Simulation summary

PET-OMat-S (machine-learned potential) predicts that NiTe in R3m has a mean atomic volume of 19.3 Å³/atom. Measurements on NiTe (P63/mmc) find a volume of 18.15 Å³/atom (diffraction). DFT (PBEsol) predicts that LaBi2Sn3O6Br3 in Cm, no. 8 has a mean atomic volume of 19.2 Å³/atom. DFT (r2SCAN) gives HfPdCuIn in F-43m, no. 216 a mean atomic volume of 16.8 Å³/atom. DFT (PBEsol) predicts that Hf3TiBi2P2 in P3m1, no. 156 has a mean atomic volume of 20.1 Å³/atom. TM predicts that Pb2SrCaTe4 in P2/m has a mean atomic volume of 34.3 Å³/atom. MACE-MPA-0 (machine-learned potential) predicts that La3IrPt in C2/m, no. 12 has a mean atomic volume of 31.4 Å³/atom. DFT (PBEsol) predicts that AgGaO2 in Pna21 has a mean atomic volume of 13.4 Å³/atom. In experiments on it, the volume is 13.59 Å³/atom (293 K, diffraction). PET-OMAD-S (machine-learned potential) gives SnCd3S4 in I-42m, no. 121 a mean atomic volume of 26.7 Å³/atom. MACE-MPA-0 (machine-learned potential) gives KTlCdSnTe4 in I222 a mean atomic volume of 36.4 Å³/atom. DFT (PBEsol) predicts that Mn4Co8ZnIn3 in Pm-3m, no. 221 has a mean atomic volume of 12.3 Å³/atom. DFT (PBEsol) predicts that Li4CdN2 in C2/m, no. 12 has a mean atomic volume of 10.9 Å³/atom. PET-OMAD-S (machine-learned potential) gives RuRhPtAl3 in Amm2, no. 38 a mean atomic volume of 13.4 Å³/atom. SevenNet-l3i5 (machine-learned potential) predicts that Co2PtNi2Al5 in P4/mmm, no. 123 has a mean atomic volume of 12.4 Å³/atom. DFT (r2SCAN) gives InN in P42/mnm, no. 136 a mean atomic volume of 16.4 Å³/atom. Measurements on InN (P63mc) find a volume of 15.39 Å³/atom (diffraction). DFT (PBEsol) gives CaBiSbO4 in C2/m, no. 12 a mean atomic volume of 16.5 Å³/atom. SOGGA gives Zr4Cu4SiGe3As4 in I-42m, no. 121 a mean atomic volume of 15.9 Å³/atom. AM05 predicts that MoRu4Ni3 in Pmm2 has a mean atomic volume of 12.4 Å³/atom. r2SCAN+rVV10 predicts that Mg2MnIBr5 in Cm, no. 8 has a mean atomic volume of 28.1 Å³/atom. r2SCAN+D3(BJ)-ATM predicts that ZrSn3Se8 in P2/m, no. 10 has a mean atomic volume of 26.6 Å³/atom. MACE-MPA-0 (machine-learned potential) predicts that CsLiSeO4 in F-43m, no. 216 has a mean atomic volume of 20.2 Å³/atom. DFT (r2SCAN) gives V3Fe4Ga in Pmmm, no. 47 (remark: doubtful) a mean atomic volume of 12.6 Å³/atom. DFT (PBEsol) predicts that RuCoCu in P-3m1, no. 164 has a mean atomic volume of 11.9 Å³/atom. MACE-MPA-0 (machine-learned potential) predicts that Ti5Te4 in I4/m, no. 87 has a mean atomic volume of 21.8 Å³/atom. As measured, it has a volume of 21.65 Å³/atom (diffraction). DFT (r2SCAN) predicts that FePt4Ni3 in I4/mmm, no. 139 has a mean atomic volume of 13.3 Å³/atom. DFT (r2SCAN) gives NbWSi2C4 in P3m1 a mean atomic volume of 11.8 Å³/atom. MACE-MPA-0 (machine-learned potential) gives Ca4Pt3Ag in R-3m, no. 166 a mean atomic volume of 22.0 Å³/atom. MACE-MPA-0 (machine-learned potential) gives Ti2TaMo6 in C2/m, no. 12 a mean atomic volume of 16.0 Å³/atom. DFT (r2SCAN) predicts that ZnCd4S2Te3 in Cm has a mean atomic volume of 29.5 Å³/atom. r2SCAN+rVV10 predicts that BiIn3Se6 in P21/m, no. 11 has a mean atomic volume of 26.8 Å³/atom. DFT (PBEsol) gives Sc2CuGa3 in P3m1, no. 156 a mean atomic volume of 16.8 Å³/atom. DFT (r2SCAN) predicts that MnFe2Ni2 in P4/mmm has a mean atomic volume of 11.8 Å³/atom. mBEEF predicts that YbHBr in P4/nmm has a mean atomic volume of 20.4 Å³/atom.